SevenNet-l3i5 (machine-learned potential) gives Al1 Ru2 W1 in Fm-3m, No. 225 a lowest zone-centre optic mode frequency (negative when imaginary) of 113.6 cm⁻¹.

GGA-PBEsol predicts that N4 Nb1 W2 Zr1 in Pmm2, No. 25 (under biaxial strain of -1.5% in the (001) plane) has a computed energy band gap of 0.00 eV.

GGA-PBEsol gives TaW in Cmmm (-0.75% uniaxial strain along [001]) a DOS within ~0.2 eV of E_F of 0.746 states/eV per atom, a mean Fermi speed of 6.390 10⁵ m/s, an energy difference ΔE with respect to the unstrained lattice of 0.673 meV atom⁻¹ and a tension-positive uniaxial stress of -1.745 GPa.

LAK predicts that InAlO3 in P63/mmc (+1.5% biaxial strain in the (0001) plane) has a computed lowest direct bandgap of 3.337 eV.

GGA-PBE predicts that Pt3Pd2Ni3Si4 in Pm has a length of lattice vector a of 6.295 Å, a unit-cell parameter b of 3.593 Å, a cell parameter along the c axis of 7.181 Å, a density ρ of 11.11 g/cm3, a mean distance to the closest neighbouring atom of 2.345 Å and a cell angle beta (conventional cell) of 90.73 degrees.

HSE06@PBE predicts that O5 W1 Zr1 in I4mm, No. 107 (pressurized to 20 GPa) has a computed energy band gap of 3.35 eV.

PET-OMAD-S (machine-learned potential) predicts that Ag2 Au1 Ir1 Lu4 in R-3m, No. 166 has a bulk modulus B_0 of 100 GPa.

GGA-PBEsol gives Al1 Bi2 Fe1 O6 in C2/m, No. 12 (pressurized to 2 GPa) a V/N of 10.9 Å^3/atom.

LDA gives Ni3 Sb2 Sn2 in Cm, No. 8 (under biaxial strain of -1% in the (001) plane) a DOS within ~0.2 eV of E_F of 0.391 states/eV per atom, an energy difference ΔE with respect to the unstrained lattice of 2.069 meV atom⁻¹ and a mean in-plane stress (negative in compression) of -1.894 GPa.

PBE+D3 gives MgCd2Se3 in I-4m2 a V/N of 28.1 Å^3/atom.

HSE06@PBE gives Ca2GaTaN4 in P4mm a computed energy band gap of 2.10 eV.

GGA-PBE gives LiBeP in P4/nmm a V/N of 13.0 Å^3/atom. Experimentally, LiBeP (P4/nmm) has a volume of 13.15 Å³/atom (diffraction).

GGA-PBEsol predicts that Al4 Cu4 Pd1 Sn1 in Cm, No. 8 (under biaxial strain of +1% in the (001) plane) has a length of lattice vector a of 12.45 Å, a unit-cell parameter b of 4.199 Å, a cell parameter along the c axis of 6.992 Å, a density ρ of 6.516 g/cm3, a mean distance to the closest neighbouring atom of 2.493 Å and a shortest bond length from Al to its first coordination sphere of 2.402 Å.

LDA gives a 2D form of S1 Se1 Ti1 a DOS within ~0.2 eV of E_F of 0.287 states/eV per atom and a mean in-plane stiffness (2D Young's modulus) of 67.39 N/m.

LDA gives hcp cobalt in P63/mmc, No. 194 a magnetic moment of 1.57 μB per atom. Experimentally, it has a saturation moment per atom of 1.71 μB (hcp).

LDA predicts that Br1 Sb1 W1 in P-6m2, No. 187 (remark: doubtful: it includes the strain energy of another functional's geometry) has a formation enthalpy of 0.21 eV atom⁻¹.

PBE+D3(BJ) gives a 2D form of gallium telluride (GaTe) (under an in-plane biaxial strain of -0.75%) a VBM depth below vacuum of 5.34 eV.

GGA-PBEsol gives a 2D form of Ge2 S5 Sb1 Sc1 a computed lowest direct bandgap of 0.789 eV.

GGA-PBE gives CsTlBr3 in Pm-3m a length of lattice vector a of 5.874 Å, a density ρ of 4.726 g/cm3, a mean distance to the closest neighbouring atom of 3.181 Å, a shortest bond length from Cs to its first coordination sphere of 4.154 Å and a maximum first-shell Cs–neighbour separation r_max of 4.154 Å.

revPBE predicts that Al6 Fe1 in Cmcm, No. 63 has a DOS within ~0.4 eV of E_F of 0.330 states/eV per atom.

PBE+D3(BJ) gives Pt3 S1 Se5 in R3, No. 146 (under biaxial strain of -3% in the (0001) plane) (remark: doubtful) a DOS within ~0.2 eV of E_F of 0.178 states/eV per atom.

GGA-PBEsol predicts that As5 Ga8 P3 in P2, No. 3 has an electron effective mass m* of 0.06 m_0.

GGA-PBEsol predicts that cubic Ca3PCl3 has a lowest zone-centre optic mode frequency (negative when imaginary) of 67.82 cm⁻¹, an average electronic part of the relative permittivity of 4.656, a mean long-wavelength refractive index of 2.158 and a linear birefringence (e-ray index minus o-ray index) of 0.000.

GGA-PBE predicts that WC-type VN in P-6m2 has a stiffness matrix element C33 of 892.0 GPa, a stiffness matrix element C44 of 267.9 GPa, a ν_VRH of 0.190, an isotropic aggregate V_P of 10.41 km s⁻¹, a polycrystalline shear wave velocity of 6.439 km s⁻¹ and a Debye temperature from elastic constants of 1032 K. As measured, VN (Fm-3m) has a Poisson's ratio of 0.256 (film, VRH average of measured elastic constants) and a Debye temperature of 420 K (calorimetric).

GGA-PBE predicts that Pb2ZrHfO6 in P4mm has a V/N of 14.8 Å^3/atom.

GGA-PBEsol predicts that Ge3 Si5 in Amm2, No. 38 has a V/N of 21.0 Å^3/atom.

SevenNet-l3i5 (machine-learned potential) gives Ge1 N8 Si5 in I-4, No. 82 (under biaxial strain of +3% in the (001) plane) an energy difference ΔE with respect to the unstrained lattice of 19.31 meV atom⁻¹ and a mean in-plane stress (negative in compression) of 10.25 GPa.

r2SCAN+D3(BJ) predicts that Ga1 S2 Se2 Ta1 in Pm, No. 6 has a computed lowest direct bandgap of 0.410 eV.

LDA predicts that GaBPSb in P3m1 has a stiffness matrix element C13 of 28.67 GPa, a stiffness matrix element C33 of 247.2 GPa, a stiffness matrix element C44 of 50.18 GPa, a ν_VRH of 0.213, a H_V (empirical estimate) of 10.34 GPa and an isotropic aggregate V_P of 6.010 km s⁻¹.

r²SCAN gives a sheet of MgSnS2 (remark: doubtful) a VBM depth below vacuum of 6.32 eV.

GGA-PBE gives C2 Si1 Ti1 in R3m, No. 160 (under uniaxial strain of -1.6% in the [0001] direction) a V/N of 11.7 Å^3/atom.

PBEsol+D3(BJ) predicts that MoSi2-type Au2Al in I4/mmm, No. 139 has a V/N of 15.8 Å^3/atom.